Formula, Space group, System, Theory, Remark, Result, measured
Cs2O2Sn, P-1, -, PBEsol, -, average volume per atom 27.2 Å3/atom, -
HfTiCo2B6, C2/m, at 10 GPa, HSE06, -, electronic density of states near the Fermi level (within about 0.4 eV) 0.125 states/eV per atom, -
Ta3Tl2S6, R32, -, PET-MAD-S 1.6 (machine-learned potential), without LO-TO splitting, highest Γ-point phonon frequency 368 cm⁻¹, -
S4SnZr, Imm2, -, optPBE-vdW, -, calculated band gap Eg 1.17 eV, -
Al2F8Hf, C2/m, -1% biaxial strain in the (010) plane, G0W0+BSE, -, Eb^exc of the direct-exciton ground state 1.520 eV; optical gap (lowest bright exciton) 5.143 eV; 589 nm refractive index with excitonic contributions included 1.562, -
FeSnPb, Ima2, spins alternating (110) planes, HISS, -, calculated band gap Eg 0.00 eV, -
SnPbCd2Br4I4, P-1, +0.75% biaxial strain in the (100) plane, r²SCAN+rVV10, -, orientationally averaged effective hole mass (harmonic average) 1.158 m_0; strain energy 0.373 meV per atom; half-trace of the in-plane stress tensor (compression negative) 0.232 GPa, -
Se, C2221, "+1% uniaxial strain along [100], other dimensions held", LDA, -, calculated direct band gap 1.178 eV, unstrained Se (P3221): smallest direct gap 1.95 eV (at an unstated temperature)